| compound | symmetry | functional | result | observed |
|---|---|---|---|---|
| Cu1 Hf1 Pt1 Zr1 | Amm2 | r²SCAN | average QTAIM charge of Hf 1.68 e; average QTAIM charge of Zr 1.58 e; average QTAIM charge of Pt -2.08 e; average QTAIM charge of Cu -1.18 e | - |
| LaPd4Te2 | P42/mnm | r²SCAN | bulk modulus K 113 GPa | - |
| As1 Cs1 Se2 | P21/c | r²SCAN+rVV10 | cell volume per atom 33.5 Å³/atom | volume 33.99 Å³/atom (292 K, diffraction) |
| Co3 La1 | R-3m | r²SCAN | shear elastic modulus 33.5 GPa; Young's modulus 89.5 GPa; Poisson's coefficient ν 0.34; density 7.24 g/cm³; inverse volume compressibility 87.5 GPa; elastic anisotropy index Aᵁ 2.4 | - |